Simulation summary

With LDA, we obtain for CuAlSn$_2$O$_6$ (R3, #146) (external pressure of 4 GPa) a volume of 10 Å³ per atom. With r2SCAN, we obtain for Ni$_2$AuIn (P4/mmm, #123) a volume of 14 Å³ per atom. With PBEsol+D3(BJ), we obtain for Cs$_2$Al$_2$P$_2$S (C2/m, #12) a volume of 26 Å³ per atom. With rev-vdW-DF2, we obtain for Ru2IrSi3 (P4/mmm) a volume of 13 Å³ per atom. Calculations on TaCu2Al (P4/mmm) with HSE06 yield a volume of 14 Å³ per atom. Calculations on ZrNb$_3$Pd$_4$Ga$_4$ (Cm, #8) with PET-OMat-S (machine-learned potential) yield a volume of 16 Å³ per atom. Calculations on Ti$_4$ZrV$_3$C$_4$ (R3m, #160) with PBEsol yield a volume of 13 Å³ per atom. Calculations on Mg3ZnZr4Bi4 (I4mm) with PBEsol yield a volume of 23 Å³ per atom. With r2SCAN, we obtain for SrYScTe$_4$ (P2/m, #10) a volume of 36 Å³ per atom. With TM, we obtain for TiRhZn (P-3m1) a volume of 14 Å³ per atom. With r2SCAN+D3(BJ), we obtain for Zn$_2$AsI (I$\bar{4}$2d, #122) a volume of 27 Å³ per atom. Calculations on ordered AlP$_{0.5}$Sb$_{0.5}$ (R3m, #160) (uniaxial strain ∥ [0001]: +1.5%) with HSE06 yield a volume of 25 Å³ per atom. With r2SCAN, we obtain for In$_2$AsBi (I$\bar{4}$2d, #122) a volume of 33 Å³ per atom. Calculations on calcite-type GaBO$_3$ with PET-OMAD-S (machine-learned potential) yield a volume of 9 Å³ per atom. When GaBO3 (R-3c) is measured, the volume is 8.53 Å³/atom (100 K, diffraction). Calculations on TaBTe (R$\bar{3}$m, #166) with BEEF-vdW yield a volume of 17 Å³ per atom. Calculations on V$_3$In (Cmmm, #65) with MS-B86bl yield a volume of 15 Å³ per atom. With PBEsol, we obtain for Li$_3$ClBr$_2$ (Imm2, #44) a volume of 23 Å³ per atom. With PBEsol, we obtain for Hf$_3$ZrCN$_3$ (Pmm2, #25) a volume of 12 Å³ per atom. Calculations on Ag2SnS2Te (Imm2) with PBEsol yield a volume of 26 Å³ per atom. With WC, we obtain for ordered Al$_{0.25}$Ga$_{0.75}$P$_{0.5}$As$_{0.5}$ (P3m1, #156) (external pressure of 4 GPa) a volume of 21 Å³ per atom. With GFN1-xTB (tight binding), we obtain for In3Al2NAs4 (Imm2) a volume of 22 Å³ per atom. Calculations on LiAgO$_2$ (C2/m, #12) with HSE06 yield a volume of 11 Å³ per atom. With MACE-MPA-0+D3(BJ) (machine-learned potential), we obtain for Al$_2$S$_3$ (C2/m, #12) (under biaxial strain of -1% in the (001) plane) a volume of 22 Å³ per atom. With PET-OMat-S (machine-learned potential), we obtain for Hf$_2$Pb (I4/mcm, #140) a volume of 23 Å³ per atom. With rVV10, we obtain for Bi$_4$Sb$_2$S$_3$ (P$\bar{3}$m1, #164) a volume of 30 Å³ per atom. Calculations on YNbO$_4$ (P2/c, #13) with CHGNet 0.3.0 (machine-learned potential) yield a volume of 13 Å³ per atom. Measurements on YNbO4 (C2/c) find a volume of 12.22 Å³/atom (diffraction). Calculations on In3Ga2AlAs6 (C222) with WC yield a volume of 26 Å³ per atom. With PET-OMat-S (machine-learned potential), we obtain for ZnCd4S2Te3 (R3m) a volume of 31 Å³ per atom. With HSE06, we obtain for BaGeAs (P$\bar{6}$m2, #187) a volume of 29 Å³ per atom. With r2SCAN, we obtain for K$_2$H$_2$IBr$_3$ (P3m1, #156) a volume of 39 Å³ per atom. With PBEsol, we obtain for Zr2TiNbGe2 (P-4m2) a volume of 18 Å³ per atom. Calculations on ordered Cd$_{0.5}$Zn$_{0.5}$Se$_{0.5}$Te$_{0.5}$ (Pmm2, #25) with r2SCAN yield a volume of 29 Å³ per atom.